First-principles data

Calculations on Ga₂AlBN₄ (space group #111) (biaxially strained by +0.75% in the (001) plane) with PBEsol yield an atomic volume of 9.6 A^3/atom.

With r²SCAN, we obtain for LuRu (space group Pm-3m) an atomic volume of 18.2 A^3/atom. In the lab, it shows a volume of 18.45 Å³/atom (diffraction).

Calculations on SnSi3 (space group P-3m1) (+1.5% uniaxial strain along [0001]) with MS0 yield an atomic volume of 23.7 A^3/atom.

Calculations on the titanium silver fluoride TiAgF₆ (space group #2) (biaxially strained by +1% in the (001) plane) with MACE-MPA-0 (machine-learned potential) yield an atomic volume of 16.5 A^3/atom. When unstrained TiAgF6 (P-1) is measured, the volume is 14.10 Å³/atom (diffraction).

With HSE06, we obtain for K₃Na₆As₂P (space group #71) (biaxially strained by -3% in the (010) plane) an atomic volume of 23.6 A^3/atom.

Calculations on TiRh2Ge2 (space group I4/mmm) (+1% biaxial strain in the (001) plane) with PBEsol yield an atomic volume of 15.8 A^3/atom.

Calculations on CoNi2Al3 (space group P4/mmm) with PBEsol yield an atomic volume of 11.6 A^3/atom.

Calculations on the Pd-Zn-Al compound Pd₂ZnAl (space group #123) with MS-B86bl yield an atomic volume of 14.1 A^3/atom.

Calculations on CdZnSeTe (space group Pmm2) (+3% biaxial strain in the (001) plane) with Stillinger-Weber (force field) yield an atomic volume of 28.8 A^3/atom.

With PBEsol, we obtain for CdMg₃S₃Se (space group #160) an atomic volume of 23.9 A^3/atom.

Calculations on the silver zinc gallium selenide AgZn₂GaSe₄ (space group #121) (+1.2% strain applied along the [110] axis) with HSE06 yield an atomic volume of 24.2 A^3/atom.

Calculations on La2TeSeHF (space group Imm2) with r2SCAN+rVV10 yield an atomic volume of 21.9 A^3/atom.